* yavapaiite-type MoBaP2O8, ε_[001] = -2%, uniaxial: PBEsol volume 14 Å³/atom [experimental value: unstrained MoBaP2O8 (C2/m): volume 14.06 Å³/atom (diffraction)]
* ordered Ta0.2Nb0.8C in C2/m, monoclinic, ε_[010] = +1.5%, uniaxial: PET-OMAD-S (machine-learned potential) energy relative to the unstrained cell 2.241 meV/atom, uniaxial stress, positive in tension 4.474 GPa
* Sn7Ge in P-43m: PBE density of states within about 0.2 eV of the Fermi level 0.086 states/eV per atom, shear modulus (Hill average) 21.71 GPa, Young's modulus (Hill average) 54.84 GPa, elastic constant C11 59.40 GPa, elastic constant C12 28.11 GPa, elastic constant C44 27.04 GPa
* titanium(III) nitride, +1% (110) biaxial strain: MEAM (force field) energy relative to the unstrained cell 3.802 meV/atom, mean in-plane stress, positive in tension 6.272 GPa
* w-boron nitride in P63mc, hexagonal, ε_[0001] = +1%, uniaxial: PBEsol static dielectric constant 7 [experimental value: unstrained BN (cubic): static permittivity 7.1 (polycrystal, 298 K, hot-pressed compact of crystallites, infrared reflectivity oscillator analysis)]
* disilver sulfide in Cmcm, orthorhombic, -2.4% (100) biaxial strain: PBEsol (remark: without LO-TO splitting) highest zone-center phonon 289 cm-1
* MoTiSeTe3 in P3m1, trigonal: rev-vdW-DF2 density of states within about 0.2 eV of the Fermi level 0.356 states/eV per atom
* Zn3O4 in Fd-3m, cubic, +2.4% (111) biaxial strain: LDA density of states within about 0.4 eV of the Fermi level 0.822 states/eV per atom